Simulation summary

formula	symmetry	case	functional	remark	result	experiment
KCdCO3F	P-6c2	-	DD-RSH-CAM	-	theoretical largest E_g near the Fermi energy 8.156 eV; theoretical E_LUMO − E_HOMO 8.156 eV	KCdCO3F (P-6m2): optical gap 5.11 eV (powder, diffuse reflectance)
nickel(II) orthosilicate spinel	-	P on the Ni site (PNi), 1 in 8	HISS	-	theoretical largest E_g near the Fermi energy 3.337 eV; theoretical E_LUMO − E_HOMO 3.337 eV; net μ_spin per cell 13 μ_B; largest atomic spin magnetic moment 1.779 μ_B	-
lithium triniobate (LiNb3O8)	Cm	-	PBEsol	-	theoretical largest E_g near the Fermi energy 2.405 eV; theoretical E_LUMO − E_HOMO 2.405 eV	LiNb3O8 (P21/c): band gap 3.71 eV (powder, diffuse reflectance)
calcium metatantalate (CaTa2O6)	C2/m	neutral vacancy on the Ca sublattice (VCa), 36-atom cell	r2SCAN+rVV10	-	theoretical largest E_g near the Fermi energy 3.129 eV; theoretical E_LUMO − E_HOMO 0.626 eV	undoped CaTa2O6 (phase not stated): band gap 4.0 eV
ordered In0.5Ga0.5P0.5Sb0.5	P3m1	S on the P site (SP), 1 in 9	HSE06	-	theoretical largest E_g near the Fermi energy 0.283 eV; theoretical E_LUMO − E_HOMO 0.000 eV	-
ordered In0.5Ga0.5P0.5As0.5	Pmm2	S on the P site (SP) (next to 2 Ga and 2 In), 1 in 8	HSE06	-	theoretical largest E_g near the Fermi energy 0.893 eV; theoretical E_LUMO − E_HOMO 0.000 eV	-
Bi2Se3O10	C2/c	Te substituting for Bi, 1 in 4	HSE06	-	theoretical largest E_g near the Fermi energy 2.272 eV; theoretical E_LUMO − E_HOMO 2.272 eV; net μ_spin per cell 1 μ_B; largest atomic spin magnetic moment 0.199 μ_B	-
Li7TaO6	R3	In on the Li site (InLi) (site 1 of 3), 1 in 14	DD-RSH-CAM	doubtful	theoretical largest E_g near the Fermi energy 4.042 eV	-
Na5LaW4O16	I41/a	Mg on the Na site (MgNa) (6-fold site), 1 in 10	HSE06	-	theoretical largest E_g near the Fermi energy 4.008 eV; theoretical E_LUMO − E_HOMO 1.728 eV; net μ_spin per cell 1 μ_B	-
Ti3SiO8	Pm	neutral Si-on-Ti antisite (site 1 of 3), 24-atom cell	GW (G0W0@PBEsol)	-	theoretical largest E_g near the Fermi energy 5.504 eV; theoretical E_LUMO − E_HOMO 5.504 eV	-
SiS2	P21/c	Te substituting for S (site 2 of 2), 1 in 24	TASK	-	theoretical largest E_g near the Fermi energy 3.393 eV; theoretical E_LUMO − E_HOMO 3.393 eV	-
scandium sesquisulfide (Sc2S3)	Fddd	La on the Sc site (LaSc) (site 2 of 2), 6.25% La	HISS	-	theoretical largest E_g near the Fermi energy 2.565 eV; theoretical E_LUMO − E_HOMO 2.565 eV	undoped Sc2S3 (Fddd): band gap 2.8 eV
W4STe7	P1	-	DD-PBE0	-	theoretical largest E_g near the Fermi energy 0.905 eV; theoretical E_LUMO − E_HOMO 0.905 eV	-
antifluorite lithium sulphide	Fm-3m	-	HSE06@PBE	-	theoretical largest E_g near the Fermi energy 4.314 eV; theoretical E_LUMO − E_HOMO 4.314 eV	-
MgSc2GeO6	R3	Sb on the Ge site (SbGe), 14.3% Sb	HSE06	-	theoretical largest E_g near the Fermi energy 3.526 eV; theoretical E_LUMO − E_HOMO 1.401 eV; net μ_spin per cell 1 μ_B; largest atomic spin magnetic moment 0.207 μ_B	-
Mg3CdZn2O6	C222	neutral Cd on the Zn site (CdZn), 24-atom cell	DD-r2SCANH	-	theoretical largest E_g near the Fermi energy 4.300 eV; theoretical E_LUMO − E_HOMO 4.300 eV	-
ordered GaAs0.875Sb0.125	Pm	-	HISS	-	theoretical largest E_g near the Fermi energy 1.217 eV; theoretical E_LUMO − E_HOMO 1.217 eV	-
Cd5ZnSe2Te4	P3m1	neutral Cd on the Zn site (CdZn), 48-atom cell	r2SCAN+rVV10	-	theoretical largest E_g near the Fermi energy 0.749 eV; theoretical E_LUMO − E_HOMO 0.749 eV	-
zinc-blende ZnSe	F-43m	Te substituting for Se, 1 in 16	PBEsol	-	theoretical largest E_g near the Fermi energy 1.186 eV; theoretical E_LUMO − E_HOMO 1.186 eV	undoped ZnSe (sphalerite, F-43m): band gap 2.58 eV (at Γ)
BeCdZn2S4	Cm	neutral vacancy on the Be sublattice (VBe) (site 2 of 2), 32-atom cell	DD-r2SCANH	-	theoretical largest E_g near the Fermi energy 2.142 eV; theoretical E_LUMO − E_HOMO 0.974 eV; net μ_spin per cell 1.996 μ_B; largest atomic spin magnetic moment 0.401 μ_B	-
BaYAgTe3	Cmcm	Bi on the Te site (BiTe) (3-fold site), 1 in 18	TM	-	theoretical largest E_g near the Fermi energy 0.591 eV; theoretical E_LUMO − E_HOMO 0.000 eV	-
Ga5AlAs2Sb4	Pmm2	-	DD-PBE0	-	theoretical largest E_g near the Fermi energy 0.511 eV; theoretical E_LUMO − E_HOMO 0.511 eV	-
ordered Cs1.5K0.5S	P-4m2	neutral vacancy on the K sublattice (VK), 24-atom cell	r2SCAN	-	theoretical largest E_g near the Fermi energy 2.383 eV; theoretical E_LUMO − E_HOMO 0.000 eV	-
Sn6SiO8	F-43m	Bi on the Sn site (BiSn), 8.33% Bi	HSE06	doubtful: a hybrid seldom loses a moment, so this one has probably kept a false state from its start	theoretical largest E_g near the Fermi energy 0.972 eV; theoretical E_LUMO − E_HOMO 0.000 eV; net μ_spin per cell 0.000 μ_B; largest atomic spin magnetic moment 0.000 μ_B	-